Computed values

Q: What does r2SCAN meta-GGA give for the orthorhombic HfRb$_2$O$_3$ (011) surface [Pnma]?
A: The ionization potential is 3.27 eV.

Task: estimate the r²SCAN+rVV10 result for Li2CdSnS4 [Pmn21].
Answer: average volume per atom 22.4 A^3/atom
Measurements on Li2CdSnS4 (Pmn21) find a volume of 22.48 Å³/atom (296 K, diffraction).

Task: estimate the r²SCAN+rVV10 result for tetragonal Bi$_5$In$_4$Ba$_5$ [P4nc].
Answer: mass per unit volume 7.15 g/cm^3, energy relative to competing phases 9 meV per atom, cohesion energy 3.31 eV/atom and electronic DOS g(E$_F$) 0.61 per eV per atom

Q: What does DD-RSH-CAM give for P4S5 [P21]?
A: The theoretical bandgap is 3.85 eV.

Task: estimate the r²SCAN+rVV10 result for Dy3Pd2In3 [Cmcm].
Answer: shear modulus 23 GPa and Young's modulus of elasticity 63 GPa

Q: What does isotropic Eliashberg theory in r²SCAN give for Nb5Sb4 [I4/m]?
A: The r2SCAN superconducting transition temperature from isotropic Eliashberg theory is 0.1 K.
Experimentally, it has a superconducting temperature of 8.6 K.

Task: estimate the an optimally tuned hybrid with spin-orbit coupling result for monoclinic AsSe$_2$ [C2].
Answer: theoretical bandgap 2.19 eV

Q: What does r²SCAN+rVV10 give for the zinc-blende gallium bismuthide (110) surface?
A: The work function is 4.16 eV.

Q: What does HSE06 hybrid DFT give for triclinic NbBa$_3$O$_6$ [P1]?
A: The theoretical smallest direct gap is 2.45 eV.

Q: What does r2SCAN meta-GGA give for tetragonal Zn$_2$CdMgSe$_4$ [I-42m]?
A: The clamped-ion permittivity ε$_∞$ computed with the r2SCAN functional is 5.78.

Q: What does r2SCAN meta-GGA give for Ge3Te4 [Cmmm]?
A: The net spin moment is 0.00 μ_B/atom.

Q: What does r2SCAN meta-GGA give for the trigonal Re$_2$SrBa$_3$O$_9$ (0001) surface [P-3m1]?
A: The surface energy per unit area is 0.96 J m⁻².

Q: What does a calculation of effective masses (r²SCAN on HSE06's structure, without spin-orbit coupling) give for BaSe3 [P-421m]?
A: The separation ΔE between the top valence band and the next lower band at the hole band edge is 0.00 eV.

Q: What does r²SCAN, for the best-conducting or the mean polarisation give for orthorhombic Sc$_2$Te [Pnma] (remark: above a zero of ε1 at 0.64 eV that is too damped to count)?
A: The lowest plasmon energy for the most conductive or the average polarisation is 15.89 eV.

Q: What does Boltzmann equation in r²SCAN, with Na's mass set to 3 give for monoclinic Na$_2$Y$_2$O$_7$B$_2$ [P2$_1$/c] (temperature: 300, mass of: Na, mass: 3.0)?
A: The r2SCAN BTE phonon thermal conductivity κ$_{ph}$ in the direction of poorest heat conduction at 300 K, with one element assigned a different mass is 1.44 W/m-K, the mean phonon thermal conductivity of the isotopically pure crystal at 300 K from the Boltzmann transport equation in r2SCAN, with the mass of one element altered is 2.09 W/m-K, the average frequency-normalised phonon broadening at 300 K from Boltzmann transport in r2SCAN with a modified mass for one element is 4.32 %, the share of κ$_{lat}$ due to interband phonon tunnelling at 300 K (r2SCAN, Boltzmann equation, mass substitution on one element) is 27.27 %, the 4-phonon to total scattering rate ratio τ$_{4ph}$⁻¹/τ$_{tot}$⁻¹ for heat-carrying modes with one element's mass rescaled (phonon BTE, r2SCAN, 300 K) is 16.2 % and the phonon mean free path at 50% cumulative lattice thermal conductivity at 300 K (BTE, r2SCAN, one element's mass changed) is 16.4 nm.

Task: estimate the r2SCAN meta-GGA result for Zr3Ni4As4 [Pm].
Answer: mass per unit volume 7.56 g/cm^3, energy relative to competing phases 40 meV per atom, cohesion energy 5.14 eV/atom and electronic DOS g(E$_F$) 0.20 per eV per atom

Q: What does r2SCAN meta-GGA give for cubic ScCsO$_2$ [Fd-3m]?
A: The shear modulus is 16 GPa and the Young's modulus of elasticity is 45 GPa.

Q: What does r2SCAN meta-GGA give for orthorhombic PdMg$_4$Sr [Pmma]?
A: The theoretical bandgap is 0.00 eV.

Task: estimate the r²SCAN+rVV10 result for the monoclinic Ga$_2$Si$_2$O$_7$ (100) surface [P2$_1$/c].
Answer: surface energy per unit area 0.93 J m⁻²

Q: What does Boltzmann equation in r²SCAN+rVV10, with Ge's mass set to 28.1 give for GeAsS [P-1] (temperature: 300, mass of: Ge, mass: 28.1)?
A: The share of κ$_{lat}$ due to interband phonon tunnelling at 300 K (r2SCAN, Boltzmann equation, mass substitution on one element) is 0.54 %, the 4-phonon to total scattering rate ratio τ$_{4ph}$⁻¹/τ$_{tot}$⁻¹ for heat-carrying modes with one element's mass rescaled (phonon BTE, r2SCAN, 300 K) is 12.0 %, the phonon mean free path at 50% cumulative lattice thermal conductivity at 300 K (BTE, r2SCAN, one element's mass changed) is 57.1 nm, the lattice thermal conductivity along the a axis at 300 K from the Boltzmann transport equation in r2SCAN with the atomic mass of one element changed is 6.96 W/m-K, the κ$_L$ along b at 300 K (r2SCAN, phonon BTE, modified mass for one element) is 16.40 W/m-K and the phonon thermal conductivity in the c direction at 300 K from the BTE with r2SCAN force constants and one element assigned a different mass is 4.22 W/m-K.

Task: estimate the r2SCAN meta-GGA result for cubic Rh$_2$Zr$_4$N [Fd-3m].
Answer: mass per unit volume 8.16 g/cm^3, energy relative to competing phases -4 meV per atom, cohesion energy 6.60 eV/atom and electronic DOS g(E$_F$) 0.88 per eV per atom

Q: What does Boltzmann equation in the hybrid HSE06+D3 give for rhombohedral CrSiSe$_3$ [R-3] (temperature: 300) (remark: without scattering by spins)?
A: The average lattice thermal conductivity at 300 K from the Boltzmann transport equation (HSE06) is 16.66 W/m-K, the κ$_L$ along the lowest-κ direction at 300 K (HSE06, BTE) is 3.26 W/m-K and the κ$_L$,max/κ$_L$,min at 300 K (HSE06, BTE) is 7.17.

Task: estimate the r2SCAN meta-GGA result for hexagonal Sr$_3$CoC$_3$N$_3$ [P6$_3$/m].
Answer: formation energy per atom -0.73 eV/atom

Task: estimate the r2SCAN meta-GGA result for orthorhombic Ti$_2$B$_3$ [Cmcm].
Answer: mass per unit volume 4.56 g/cm^3, energy relative to competing phases 1 meV per atom, cohesion energy 6.62 eV/atom and electronic DOS g(E$_F$) 0.27 per eV per atom